Computed values

Cd2Zn2PSe2Br [Pc] by HSE -> theoretical VBM–CBM gap 2.10 eV
NaCuSe [Pnma, no. 62] by DD-r²SCANH with spin-orbit coupling -> theoretical VBM–CBM gap 3.13 eV
V4W5Mo3O34 [P1] by r²SCAN+rVV10 -> theoretical VBM–CBM gap 1.28 eV
n = 2 Ruddlesden–Popper phase SrPr2Al2O7 by HSE (remark: 4f levels left out) -> theoretical VBM–CBM gap 4.56 eV
t-LiMnO2 by r²SCANh -> theoretical VBM–CBM gap 2.79 eV
CdSn2O2(PO4)2 [P21/c] by HSE -> theoretical VBM–CBM gap 4.40 eV
Zn7Be24SnTe32 [P-43m] by r²SCANh -> theoretical VBM–CBM gap 1.43 eV
CsRbSc2O4 [P4mm] by HSE -> theoretical VBM–CBM gap 5.22 eV
BiCdO2I [Cmcm, no. 63] by HSE -> theoretical VBM–CBM gap 2.37 eV; vs experiment: BiCdO2I (alloy, I4/mmm): band gap = 2.52 eV (nanostructure, optical absorption edge)
Mg2AsN3 [Cmc21] by QSGW -> theoretical VBM–CBM gap 5.60 eV
Ca8Gd15AuO32 [C2/m, no. 12] by HSE -> theoretical VBM–CBM gap 3.05 eV
Bi2Zr6O15 [P21, no. 4] by HSE -> theoretical VBM–CBM gap 3.50 eV